First-principles data

M'-type yttrium tantalate was studied in r²SCAN, where its V/N equals 12.3 A^3/atom. Experimentally, YTaO4 (P2/c) has a volume of 12.21 Å³/atom (diffraction).

Within PBE, Li2BiAsCl12 (No. 2) is found to have a calculated density of 2.881 g/cc, an average nearest-neighbour interatomic distance of 2.440 Å, a unit-cell parameter a of 6.478 Å, a cell length b of 6.833 Å, a cell length c of 11.25 Å and a mean radius of the first coordination shell around the chlorine site of 2.475 Å.

Within SevenNet-0 (machine-learned potential), RuNiGe2 (No. 123) (+1.5% biaxial strain in the (001) plane) is found to have a V/N of 14.0 A^3/atom.

Within PBEsol, CdHgZr2S6 (No. 155) (+1.6% biaxial strain in the (0001) plane) is found to have an energy relative to the unstrained structure of 4.968 meV atom⁻¹ and a mean biaxial stress (tension positive) of 2.297 GPa.

zirconium silicon sulfide (ZrSiS) (No. 129) (+2.4% biaxial strain in the (001) plane, other dimensions held) was studied in MACE-MPA-0+D3(BJ) (machine-learned potential), where its lowest q = 0 optical phonon frequency ν_opt (minus sign if imaginary) equals 136.9 cm⁻¹.

Within MACE-MPA-0 (machine-learned potential), MnFeCo3Ni3 (R-3m) is found to have a V/N of 11.3 A^3/atom.

YSc6N7 (C2/m) (-2% biaxial strain in the (010) plane) was studied in TPSS, where its energy relative to the unstrained structure equals 15.32 meV atom⁻¹ and its mean biaxial stress (tension positive) equals -9.741 GPa.

GaBNAs (No. 187) was studied in PBE+D3(BJ), where its calculated density equals 4.462 g/cc, its average nearest-neighbour interatomic distance equals 1.898 Å, its unit-cell parameter a equals 3.288 Å, its cell length c equals 6.736 Å and its average distance from the Ga site to its 3 nearest neighbors equals 1.898 Å.